Simulation summary

Within PET-OMat-S (machine-learned potential), GaFe3P [Pm-3m] is found to have a formation energy of 0.2 eV per atom. MoWO6 [P4/mmm] was studied in WC (remark: doubtful: it includes the strain energy of another functional's geometry), where its formation energy equals -2.0 eV per atom. Within GGA-PBE, MoCs2Cl3Br3 [R3m] is found to have a formation energy of -1.4 eV per atom. Within GGA-PBEsol, RuHfSn2O6 [P4/mmm] is found to have a formation energy of -1.7 eV per atom. Within GGA-PBE, CsPbSnI5 [Fmmm] is found to have a formation energy of -1.0 eV per atom. Within PET-OMat-S (machine-learned potential), Sn4SeSTe2 [P4/mmm] is found to have a formation energy of -0.3 eV per atom. Within r2SCAN+rVV10, Sn2S3Se [Cm] (42% unlike-species pairs, Cm ordering) is found to have a formation energy of -0.6 eV per atom. bismuth oxyselenide [R-3m] was studied in PBE+D3(BJ), where its formation energy equals -0.8 eV per atom. In experiments on Bi2O2Se (I4/mmm), the formation enthalpy is -438 kJ/mol, or -0.907 eV per atom (give or take 0.035, at 298 K, from decomposition pressures). MgCd4O5 [R3m] was studied in GGA-PBE, where its formation energy equals -1.3 eV per atom. W4TaHf [F-43m] was studied in GGA-PBE, where its formation energy equals -0.1 eV per atom. Within GGA-PBE, W2MoO9 [Cmmm] (remark: doubtful: it includes the strain energy of another functional's geometry) is found to have a formation energy of -2.0 eV per atom. Ag2Mg [Immm] was studied in r²SCAN (remark: doubtful: it includes the strain energy of another functional's geometry), where its formation energy equals -0.1 eV per atom. SnCdMg2O4 [P4mm] was studied in rev-vdW-DF2, where its formation energy equals -1.8 eV per atom. chromium monosilicide [Pm-3m] was studied in MACE-MPA-0 (machine-learned potential), where its formation energy equals -0.1 eV per atom. Measurements on CrSi (P213) find a formation enthalpy of -53.3 kJ/mol, or -0.276 eV/atom (298 K, Knudsen effusion mass spectrometry). Pd2Co3Si10 [C2/m] was studied in GGA-PBE (remark: doubtful: it includes the strain energy of another functional's geometry), where its formation energy equals -0.4 eV per atom. Within GGA-PBE, Sr3CoC7 [Cmcm] is found to have a formation energy of 0.3 eV per atom. Within DFT-LDA, ZnPb2Cl6 [I4/mmm] is found to have a formation energy of -1.2 eV per atom. Within MACE-MPA-0 (machine-learned potential), Ru2W2GeSi7 [Pm] is found to have a formation energy of -0.3 eV per atom. Within PET-OMAD-S (machine-learned potential), L10 ZnPt [P4/mmm] is found to have a formation energy of -0.6 eV per atom. Within MACE-MPA-0 (machine-learned potential), antiperovskite La3InN [Pm-3m] is found to have a formation energy of -0.9 eV per atom. Within DFT-LDA, SnIn3 [Pmmn] (remark: doubtful: it includes the strain energy of another functional's geometry) is found to have a formation energy of 0.0 eV per atom. Co2ReMoP2 [Pmn2_1] was studied in DFT-LDA (remark: doubtful: it includes the strain energy of another functional's geometry), where its formation energy equals -0.6 eV per atom. Within PET-MAD-S 1.6 (machine-learned potential), Sc3AlN4 [Cmmm] is found to have a formation energy of -2.0 eV per atom. Al3As2Sb [I-4m2] was studied in GGA-PBEsol, where its formation energy equals -0.3 eV per atom. Ta2YLaO8 [P2] was studied in MACE-MPA-0 (machine-learned potential), where its formation energy equals -3.4 eV per atom. Within GGA-PBE, MoTi3Si3Ge [Pm] is found to have a formation energy of -0.6 eV per atom. Within PET-OMat-S (machine-learned potential), CoPdNi2 [C2/m] is found to have a formation energy of 0.0 eV per atom. La2SnN2S2 [P-6m2] was studied in r²SCAN, where its formation energy equals -1.0 eV per atom. Within MACE-MPA-0 (machine-learned potential), SnCr3N [R-3m] is found to have a formation energy of -0.1 eV per atom. AlCdZr4C2 [P-6m2] was studied in MACE-MPA-0 (machine-learned potential), where its formation energy equals -0.6 eV per atom. Within MACE-MPA-0 (machine-learned potential), NiPd2Si6 [Immm] is found to have a formation energy of -0.2 eV per atom. Ta3WSe2Te6 [P3m1] was studied in rev-vdW-DF2, where its formation energy equals -0.3 eV per atom.